zinc-blende AlP, (110) slab, 13.5 Å thick film by DFT-HSE06 -> EA 4.4 eV
Hf$_{2}$TiC$_{2}$O (No. 139), (110) slab, 4.5 Å thick film by WC (remark: doubtful: it includes the strain energy of another functional's geometry) -> γ$_{surf}$ 1.8 J m-2
GeSi$_{2}$C$_{2}$Sn (No. 119), (100) slab, 3.5 Å thick film by DFT-PBEsol -> γ$_{surf}$ 0.9 J m-2
HgZn$_{2}$SeTe$_{2}$ (No. 44), (100) slab, 6.4 Å thick film by HSE06@PBE -> EA 3.6 eV
Li2Mo6P3Cl3 (Pm), neutral Mo vacancy (site 2 of 6), 28-atom cell by PBE+D3(BJ) -> mean radial displacement of the defect's first coordination shell (positive outward) -0.101 Å, greatest distance moved by any host atom 0.593 Å
ScSi$_{2}$NbO$_{8}$ (No. 119), $\mathrm{V_{Si}}^{×}$ defect (site 2 of 2), 36 atoms/cell by DFT-HSE06 -> theoretical maximum gap around the Fermi energy 3.160 eV, theoretical energy gap between occupied and unoccupied states 3.160 eV
MoRu$_{3}$ (No. 194), (0001) slab, 6.5 Å thick film by DFT-PBE -> DOS within ~0.2 eV of E$_{F}$ 1.053 states/eV per atom
MgCdZn$_{2}$O$_{4}$ (No. 6) by DFT-PBE -> m$_{e}$* 0.16 m_0
In$_{2}$PSb (No. 156), (11-20) slab, 8.7 Å thick film by DFT-PBE (remark: doubtful: it includes the strain energy of another functional's geometry) -> γ$_{surf}$ 0.3 J m-2
CdHgTe2 (P3m1), (11-20) surface, 9.2 Å film by DFT-PBEsol -> EA 4.0 eV
TiPtSe$_{2}$STe, 2D sheet by PET-MAD-S 1.6 (machine-learned potential) -> E$_{form}$ -0.8 eV/atom
In$_{3}$AsSb$_{2}$ (No. 44), (010) slab, 6.9 Å thick film by DFT-r2SCAN -> EA 4.4 eV
alpha-quartz SiO$_{2}$ (No. 154), (0001) slab, 11.0 Å thick film by HSE06@PBE -> EA 4.2 eV [experimental value: SiO2 (amorphous): electron affinity = 0.9 eV (300 K, approximate)]
CrPSe4 (C2/m), sheet, 2 layers by DFT (LDA) -> net magnetic moment μ 0.5 μB/atom
HfTi$_{2}$N$_{3}$ (No. 139) by LAK -> DOS within ~0.4 eV of E$_{F}$ 0.369 states/eV per atom
Ga5P2As3 (Imm2), (100) surface, 3.9 Å film by HSE06@PBE -> theoretical E$_{g}$^dir 2.325 eV [experimental value: bulk GaAs0.6P0.4 (alloy, F-43m): band gap = 1.91 eV (300 K)]
BSb (F-43m), (110) surface, 7.5 Å film by r²SCAN+rVV10 -> E$_{vac}$ − E$_{VBM}$ 5.0 eV
CaZn2As2 (P-3m1), (11-20) surface, 8.4 Å film by PET-MAD-S 1.6 (machine-learned potential) -> γ$_{surf}$ 0.7 J m-2
In3Ga2AlAs6 (Cm) by DFT-PBE -> lattice parameter a 15.63 Å, cell parameter along the b axis 4.202 Å, lattice parameter c 10.06 Å
TaMoSSe$_{3}$ (No. 156), $\mathrm{V_{Se}}^{×}$ defect (site 2 of 3), 24-atom supercell, elemental reference states by PBE+D3(BJ) -> E$_{form}$ 2.6 eV
B2 PdCu (No. 221), $\mathrm{Pd_{Cu}}^{×}$ defect, 32-atom supercell, Cu-rich conditions by DFT-PBE -> E$_{form}$ 0.8 eV
Ta2NbC3 (Immm), (001) surface, 9.4 Å film by DFT-PBE (remark: doubtful: it includes the strain energy of another functional's geometry) -> γ$_{surf}$ 3.4 J m-2
CdInGaSe4 (I-4) by DFT-r2SCAN (remark: doubtful: it includes the strain energy of another functional's geometry) -> E$_{form}$ -0.7 eV/atom
MgBr$_{2}$, 2D sheet by PBE+D3(BJ) -> E$_{vac}$ − E$_{VBM}$ 7.2 eV